{"compound": "tetragonal InLiGeS4", "space_group": "I-4", "method": "DD-r2SCANH with spin-orbit coupling", "theoretical Eg [eV]": 4.44}
{"compound": "rhombohedral AuNa3S2", "space_group": "R-3c", "method": "G₀W₀@r2SCAN (with r2SCAN's spin-orbit coupling added)", "theoretical minimum direct band gap (G0W0+SOC) [eV]": 4.71, "theoretical minimum direct gap minus fundamental gap from G0W0 with spin-orbit coupling [eV]": 0.40}
{"compound": "tetragonal Rh2CaSi2", "space_group": "I4/mmm", "method": "r2SCAN meta-GGA", "electrical resistivity of a square nanowire 8 nm wide at 300 K (r2SCAN) [μΩ-cm]": 22.6}
{"compound": "tetragonal Zn2PI", "space_group": "I-42d", "method": "r2SCAN+rVV10", "remark": "without LO-TO splitting", "highest Γ-point phonon frequency [cm-1]": 412}
{"compound": "Ac4Sb3Br", "space_group": "Pm-3m", "method": "r2SCAN+rVV10", "density ρ [g/cm^3]": 7.59, "energy relative to competing phases [meV atom⁻¹]": 20, "E_coh per atom [eV atom⁻¹]": 4.66, "Fermi-level density of states [per eV per atom]": 0.38}
{"compound": "monoclinic K2BeC2O6", "space_group": "C2", "method": "r2SCAN meta-GGA", "static dielectric constant κ": 5.3}
{"compound": "orthorhombic ReWP", "space_group": "Pnma", "method": "r2SCAN meta-GGA", "net magnetic moment μ [μB/atom]": 0.00}
{"compound": "orthorhombic ErPO4", "space_group": "Cmcm", "method": "r2SCAN meta-GGA", "enthalpy of formation [eV atom⁻¹]": -3.22, "expt.": "ErPO4 (I41/amd): formation enthalpy = -3.429 eV/atom (powder, 298 K, oxide-melt drop solution calorimetry)"}
{"compound": "orthorhombic GaTeCl", "space_group": "Pnnm", "method": "DD-r2SCANH with spin-orbit coupling", "theoretical Eg [eV]": 3.32}
{"compound": "Li4Br3Cl", "space_group": "Pm-3m", "system": "gap: HSE06, wavelength: 193, thickness: 500", "method": "r2SCAN+rVV10", "theoretical Kane energy at the minimum direct band gap [eV]": 12.45}
{"compound": "hexagonal Sc2Y3Si3", "space_group": "P63/mcm", "method": "r2SCAN meta-GGA", "spin polarization of the current (negative for minority spin) [%]": 0.0, "lowest plasma frequency ωp along any direction [eV]": 1.82, "ħω_p (largest principal component) [eV]": 1.92, "ρλ figure of merit [10⁻¹⁶ Ω m²]": 35.5, "ρλ figure of merit along the optimum axis [10⁻¹⁶ Ω m²]": 29.3, "resistivity times electron mean free path along the axis where the product is largest [10⁻¹⁶ Ω m²]": 39.7}
{"compound": "tetragonal Ga2KAsSe2", "space_group": "P-4m2", "method": "r2SCAN+rVV10 with independent particles and HSE06's gap, where absorption reaches 1 per μm", "photon energy at which the absorption coefficient reaches 1 μm⁻¹ [eV]": 1.82}
{"compound": "monoclinic HfMgTl2S4", "space_group": "C2/c", "method": "r2SCAN+rVV10", "enthalpy of formation [eV atom⁻¹]": -1.29}
{"compound": "Na6(CN2)2ClF", "space_group": "P-3m1", "method": "HSE06 hybrid DFT", "enthalpy of formation [eV atom⁻¹]": -0.90}
{"compound": "hexagonal CuYO3", "space_group": "P63/mmc", "method": "r2SCAN+rVV10", "cell volume per atom [A^3/atom]": 12.1}
{"compound": "hexagonal CuMn2Sr2As3", "space_group": "P63/mmc", "method": "r2SCAN meta-GGA", "net magnetic moment μ [μB/atom]": 0.00}